Simulation summary

Calculations on Rb2AgTlF6 (#12) (-1% uniaxial strain along [100]) with HSE06 hybrid DFT yield a calculated band gap of 2.69 eV. With WC, we obtain for Ni2SiO4 (Fd-3m) (-0.5% uniaxial strain along [111]) a largest spin moment on one atom of 1.559 μB. In the lab, Ni2SiO4 (Pnma) shows an ordered moment of 2.08 μB (for Ni, the larger of two sites' moments, at 2 K, by neutron diffraction, on a powder). With r2SCAN meta-GGA, we obtain for MnNi2In3 (#123) a bulk modulus of 104 GPa. With LAK, we obtain for BaLaPSe (#160) (on the lattice of SrLaPSe) a hole mass (harmonic mean over directions) of 0.847 m_e. Calculations on Cs2SiS3 (#12) (+2% uniaxial strain along [100]) with DFT (PBEsol) yield a volume of 32.8 Å³ per atom. With WC, we obtain for UPt (Cmcm) (+2.4% biaxial strain in the (001) plane) (remark: doubtful: a label or description may not fit the structure that was computed) a largest spin moment on one atom of 0.887 μB. Calculations on InGa2 (#139) (+1% biaxial strain in the (001) plane) with LDA (VWN) yield a calculated band gap of 0.00 eV. With PET-OMat-S (machine-learned potential), we obtain for CoAg6Cu5 (#71) a formation energy of 0.18 eV per atom. Calculations on Ba2CaRuSe6 (#87) (+1.2% biaxial strain in the (001) plane) with DFT (PBEsol) yield a magnetic moment of 0.07 μB per atom. With DFT (PBEsol), we obtain for CoNi (#166) a formation energy of 0.01 eV per atom. With DFT (PBEsol), we obtain for HfTi3SiC2 (#63) an elastic Debye temperature of 579.3 K. With optB86b-vdW, we obtain for Ti2Ag (Cmmm) a density of states within about 0.4 eV of the Fermi level of 1.533 states/eV per atom, a spin polarisation near the Fermi level of 4.08 % and a largest spin moment on one atom of 0.384 μB.